ordered ReSe1.5Te0.5 (P3m1) | PBE+D3(BJ) | D(E) averaged from about 0.2 eV below to about 0.2 eV above E_F 0.797 states/eV per atom | spin polarization around the Fermi energy 15.92 % | largest local magnetic moment (spin contribution) 0.274 μ_B
MoTiHf2Si4 (Pmm2) | GGA-PBE | D(E) averaged from about 0.2 eV below to about 0.2 eV above E_F 0.649 states/eV per atom
SnZrTe4 (P2/m) | LDA | D(E) averaged from about 0.2 eV below to about 0.2 eV above E_F 0.497 states/eV per atom
VBaSe3 (P6_3/mmc), spin-paired calculation | WC | D(E) averaged from about 0.2 eV below to about 0.2 eV above E_F 1.073 states/eV per atom
platinum silicide (PtSi) (P6_3mc) | GGA-PBE | D(E) averaged from about 0.2 eV below to about 0.2 eV above E_F 0.310 states/eV per atom | mean Fermi speed 9.595 10⁵ m/s | structural energy difference relative to the Pnma form 271.1 meV atom⁻¹
RuPdGe2 (Pmc21) | r²SCAN | D(E) averaged from about 0.2 eV below to about 0.2 eV above E_F 0.141 states/eV per atom
NiRh2Ru (P3m1) | GGA-PBEsol | D(E) averaged from about 0.2 eV below to about 0.2 eV above E_F 1.445 states/eV per atom | mean Fermi speed 3.094 10⁵ m/s | ħω_p (directional average) 6.378 eV | intraband plasma energy for polarisation parallel to the basal plane 6.631 eV | bare c-axis plasma frequency ω_p,c 5.837 eV | orientation-averaged ρλ product 5.131 10⁻¹⁶ Ω m²
ordered Hf0.5Ti0.5SeTe (P3m1), (0001) biaxial strain, ε = -1% | r²SCAN+D3(BJ) | D(E) averaged from about 0.2 eV below to about 0.2 eV above E_F 0.236 states/eV per atom | E(ε) − E(0) 2.169 meV atom⁻¹ | ⟨σ_∥⟩ (tension positive) -1.106 GPa
Ti5C2N3 (I4/mmm), fixed Hf5C2N3 cell | GGA-PBE | D(E) averaged from about 0.2 eV below to about 0.2 eV above E_F 0.469 states/eV per atom
ScFeGe (P-62m), -1% biaxial strain in the (10-10) plane | GGA-PBE | D(E) averaged from about 0.2 eV below to about 0.2 eV above E_F 0.981 states/eV per atom | spin polarization around the Fermi energy -46.06 % | largest local magnetic moment (spin contribution) 1.995 μ_B | E(ε) − E(0) 1.219 meV atom⁻¹ | ⟨σ_∥⟩ (tension positive) -1.325 GPa [expt.: ScFeGe (P-62m): ordered moment = 0.53 μB (for Fe, at 4 K, by neutron diffraction, on a single crystal)]
monoclinic Cr3Se4 | GGA-PBEsol | D(E) averaged from about 0.2 eV below to about 0.2 eV above E_F 0.339 states/eV per atom | spin polarization around the Fermi energy 73.50 % | largest local magnetic moment (spin contribution) 3.425 μ_B [expt.: ordered moment = 3 μB (for Cr, 4.2 K, Cr II site)]
SnCu2ZnO4 (P4mm), external pressure of 1.5 GPa | LDA (remark: doubtful) | D(E) averaged from about 0.2 eV below to about 0.2 eV above E_F 0.323 states/eV per atom
ordered Nb0.5Ta0.5Al3 (C2/m), (001) biaxial strain, ε = +2% | GGA-PBEsol | D(E) averaged from about 0.2 eV below to about 0.2 eV above E_F 0.145 states/eV per atom | E(ε) − E(0) 10.80 meV atom⁻¹ | ⟨σ_∥⟩ (tension positive) 5.385 GPa
alpha-tin (Fd-3m) | GGA-PBE | D(E) averaged from about 0.2 eV below to about 0.2 eV above E_F 0.080 states/eV per atom | G_Hill 20.68 GPa | E_Hill 52.07 GPa | C11 55.59 GPa | C12 26.27 GPa | C44 26.03 GPa [expt.: C11 = 69 GPa (semiconducting form), C12 = 29.3 GPa (semiconducting form), C44 = 36.2 GPa (semiconducting form); Sn (I41/amd): Young's modulus = 44.3 GPa (298 K); Sn (tetragonal, I41/amd): shear modulus = 20.4 GPa (polycrystal)]
potassium ferrite (KFeO2) (Fd-3m) | GGA-PBEsol (remark: not the ground state) | D(E) averaged from about 0.2 eV below to about 0.2 eV above E_F 0.551 states/eV per atom | spin polarization around the Fermi energy -48.78 % | largest local magnetic moment (spin contribution) 2.355 μ_B [expt.: KFeO2 (Pbca): ordered moment = 3.91 μB (for Fe, neutron powder diffraction)]
orthorhombic nickel germanide (Pnma) | r²SCAN | D(E) averaged from about 0.2 eV below to about 0.2 eV above E_F 0.253 states/eV per atom